First-principles data

Bi3Cu9Cd3SnS13 [R3], temperature: 300 by DFT (r2SCAN) -> c-axis lattice thermal conductivity at 300 K from the Boltzmann transport equation with r2SCAN 0.83 W/mK
silver mercury aluminum telluride AgHg2AlTe4 [I-42m], temperature: 300 by r2SCAN+rVV10 -> c-axis lattice thermal conductivity at 300 K from the Boltzmann transport equation with r2SCAN 0.46 W/mK
CuCdSnGeSiAs5 [P1], temperature: 300 by r2SCAN+rVV10 -> c-axis lattice thermal conductivity at 300 K from the Boltzmann transport equation with r2SCAN 7.56 W/mK
La-Au-Bi compound La3Au3Bi4 [I-43d], temperature: 300 by DFT (r2SCAN) -> c-axis lattice thermal conductivity at 300 K from the Boltzmann transport equation with r2SCAN 1.32 W/mK
gallium aluminum antimonide GaAlSb2 [I-42d], temperature: 300 by r2SCAN+rVV10 -> c-axis lattice thermal conductivity at 300 K from the Boltzmann transport equation with r2SCAN 40.12 W/mK
strontium titanium oxide SrTi2O5 [Pmmn], temperature: 300 by DFT (r2SCAN) -> c-axis lattice thermal conductivity at 300 K from the Boltzmann transport equation with r2SCAN 4.26 W/mK
Ti2Fe4GaAs [P4/mmm], temperature: 300 by DFT (r2SCAN) -> c-axis lattice thermal conductivity at 300 K from the Boltzmann transport equation with r2SCAN 31.83 W/mK
CsSn2GeSb3 [Pnma], temperature: 300 by DFT (r2SCAN) -> c-axis lattice thermal conductivity at 300 K from the Boltzmann transport equation with r2SCAN 0.20 W/mK
calcite-type AlBO3 [R-3c], temperature: 300 by DFT (r2SCAN) -> c-axis lattice thermal conductivity at 300 K from the Boltzmann transport equation with r2SCAN 43.07 W/mK
magnesium zinc sulfide Mg3ZnS4 [P3m1], temperature: 300, grain: 20 by DFT (r2SCAN) -> c-axis lattice thermal conductivity at 300 K from the Boltzmann transport equation with r2SCAN 11.12 W/mK
KTa2Co2BiSb2 [P3m1], temperature: 300 by DFT (r2SCAN) -> c-axis lattice thermal conductivity at 300 K from the Boltzmann transport equation with r2SCAN 1.35 W/mK
Zn2TeSe [I-42d], temperature: 300 by r2SCAN+rVV10 -> c-axis lattice thermal conductivity at 300 K from the Boltzmann transport equation with r2SCAN 11.47 W/mK
Al2Si5C5N2 [R3m], temperature: 300, grain: 20 by DFT (r2SCAN) -> c-axis lattice thermal conductivity at 300 K from the Boltzmann transport equation with r2SCAN 184.61 W/mK
rubidium platinum sulfide Rb2Pt3S4 [Fmmm], temperature: 300 by DFT (r2SCAN) -> c-axis lattice thermal conductivity at 300 K from the Boltzmann transport equation with r2SCAN 0.36 W/mK
palladium diarsenide (PdAs2) [C2/c], temperature: 300 by DFT (r2SCAN) -> c-axis lattice thermal conductivity at 300 K from the Boltzmann transport equation with r2SCAN 28.51 W/mK
Cs2PbSi [I41/a], temperature: 300 by DFT (r2SCAN) -> c-axis lattice thermal conductivity at 300 K from the Boltzmann transport equation with r2SCAN 0.20 W/mK
Sc2SeS2 [R-3m], temperature: 300 by r2SCAN+rVV10 -> c-axis lattice thermal conductivity at 300 K from the Boltzmann transport equation with r2SCAN 1.66 W/mK
Cs2ZnSn [Cmcm], temperature: 300 by DFT (r2SCAN) -> c-axis lattice thermal conductivity at 300 K from the Boltzmann transport equation with r2SCAN 0.57 W/mK
ZnPt4S5 [I-4m2], temperature: 300 by DFT (r2SCAN) -> c-axis lattice thermal conductivity at 300 K from the Boltzmann transport equation with r2SCAN 19.57 W/mK
Y2Si7O2 [R-3m], temperature: 300 by DFT (r2SCAN) -> c-axis lattice thermal conductivity at 300 K from the Boltzmann transport equation with r2SCAN 4.87 W/mK
Cs2Cd2InAlTe6 [C2/c], temperature: 300 by DFT (r2SCAN) -> c-axis lattice thermal conductivity at 300 K from the Boltzmann transport equation with r2SCAN 0.19 W/mK
yttrium tungsten boride YWB4 [Pbam], temperature: 300 by DFT (r2SCAN) -> c-axis lattice thermal conductivity at 300 K from the Boltzmann transport equation with r2SCAN 55.40 W/mK
BeGaNS [R3m], temperature: 300, grain: 20 by DFT (r2SCAN) -> c-axis lattice thermal conductivity at 300 K from the Boltzmann transport equation with r2SCAN 33.89 W/mK
PtSe2 [Fd-3m], temperature: 300 by DFT (r2SCAN) -> c-axis lattice thermal conductivity at 300 K from the Boltzmann transport equation with r2SCAN 24.51 W/mK, r2SCAN isotope effect P = (κ_pure − κ_nat)/κ_nat on the lattice thermal conductivity at 300 K 4.1 %; vs experiment: PtSe2 (P-3m1): thermal conductivity = 4.6 W/(m K) (give or take 0.7, along c, at room temperature, by frequency-domain thermoreflectance, on a bulk crystal)
Cd2SbAs [Pca2_1], temperature: 300 by r2SCAN+rVV10 -> c-axis lattice thermal conductivity at 300 K from the Boltzmann transport equation with r2SCAN 1.11 W/mK
copper vanadium telluride (Cu3VTe4) [P-43m], temperature: 300 by DFT (r2SCAN) -> c-axis lattice thermal conductivity at 300 K from the Boltzmann transport equation with r2SCAN 6.45 W/mK
LiAlW2Si3N8 [Cm], temperature: 300 by DFT (r2SCAN) -> c-axis lattice thermal conductivity at 300 K from the Boltzmann transport equation with r2SCAN 137.14 W/mK
trirutile-type magnesium tantalate, temperature: 300, grain: 20 by DFT (r2SCAN) -> c-axis lattice thermal conductivity at 300 K from the Boltzmann transport equation with r2SCAN 5.63 W/mK
chalcopyrite BeGeP2, temperature: 300 by DFT (r2SCAN) -> c-axis lattice thermal conductivity at 300 K from the Boltzmann transport equation with r2SCAN 69.93 W/mK, r2SCAN isotope effect P = (κ_pure − κ_nat)/κ_nat on the lattice thermal conductivity at 300 K 19.4 %
CaCd2Sb2 [P-3m1], temperature: 300 by r2SCAN+rVV10 -> c-axis lattice thermal conductivity at 300 K from the Boltzmann transport equation with r2SCAN 1.77 W/mK; vs experiment: thermal conductivity = 1.06 W/(m K) (295 K, less the electrons' part, measured total less a negligible Wiedemann-Franz part)
hafnium oxysulfide (HfOS) [P2_13], temperature: 300 by r2SCAN+rVV10 -> c-axis lattice thermal conductivity at 300 K from the Boltzmann transport equation with r2SCAN 9.63 W/mK
orthorhombic antimony selenide [Pnma], temperature: 300 by r2SCAN+rVV10 -> c-axis lattice thermal conductivity at 300 K from the Boltzmann transport equation with r2SCAN 0.72 W/mK; vs experiment: thermal conductivity = 1 W/(m K) (300 K)